| crystal | space group | system | theory | remark | result | observed |
|---|---|---|---|---|---|---|
| columbite TiO2 | - | (100)-oriented surface, film 9.1 angstroms in thickness | PBE0 | - | CBM depth below vacuum 4.5 eV | TiO2 (phase not stated): electron affinity 3.9 eV |
| rhombohedral ZrTiPTe2 | R3m | - | DFT (LDA) | - | C33 58.44 GPa; C44 23.59 GPa; ν_VRH 0.239 | - |
| trigonal Cu8Ag4NiCo3 | P3m1 | - | DFT (r2SCAN) | - | mean atomic volume 13 Å3/atom | - |
| MgTaNbO6 | P-421m | (100) surface, 4.7 Å film | PET-OMAD-S (machine-learned potential) | - | E_surf 1.0 J/m2 | - |
| zinc-blende CdSe | F-43m | (110)-oriented surface, film 10.7 angstroms in thickness | PBE+D3(BJ) | - | CBM depth below vacuum 4.3 eV | CdSe (hexagonal, P63mc): electron affinity 4.95 eV |
| fluorite-type BaCl2 | - | (110)-oriented surface, film 12.9 angstroms in thickness | HSEsol | - | calculated E_g 5.9 eV | - |
| monoclinic Sn2HfSe6 | C2/m | neutral Se_i center, relative to the pure elements, supercell of 27 atoms | PET-MAD-S 1.6 (machine-learned potential) | doubtful: it includes the strain energy of another functional's geometry | formation energy E_f 1.7 eV | - |
| B2 RhY | Pm-3m | (110)-oriented surface, film 9.6 angstroms in thickness | DFT (PBEsol) | - | work function Φ 3.6 eV | - |
| 4H-SnS2 | - | 2D slab, layer count 1 | DFT (LDA) | - | CBM depth below vacuum 5.5 eV | SnS2 (P-3m1): electron affinity 4.16 eV (single crystal, 300 K, slight surface contamination, possible band bending, XPS and IPES) |
| face-centered cubic Ti | - | (110)-oriented surface, film 10.0 angstroms in thickness | rev-vdW-DF2 | - | calculated E_g 0.0 eV | bulk Ti (P63/mmc): band gap 0 eV (a metal, no gap) |
| monoclinic Ga2Sc4YN7 | Cm | - | DFT (PBEsol) | - | mean atomic volume 11 Å3/atom | - |
| tetragonal Fe2B | I4/mcm | - | MACE-MPA-0 (machine-learned potential) | - | mean atomic volume 9 Å3/atom | volume 9.24 Å³/atom (diffraction) |
| wurtzite InSb | - | (11-20)-oriented surface, film 4.7 angstroms in thickness | DFT (PBEsol) | doubtful: it includes the strain energy of another functional's geometry | E_surf 0.4 J/m2 | - |
| Mg10AlIn3 | Cm | - | PET-MAD-S 1.6 (machine-learned potential) | doubtful | excess enthalpy over a mechanical mixture of C2/m Mg5In2 and C2/m Mg5Al2 0.524 meV/atom | - |
| CdZnSSe | P3m1 | (11-20) surface, 8.2 Å film | revPBE | - | IP 5.9 eV | - |
| SrAl4 | I4/mmm | - | DFT (PBE) | doubtful: it includes the strain energy of another functional's geometry | E_f -0.3 eV/atom | - |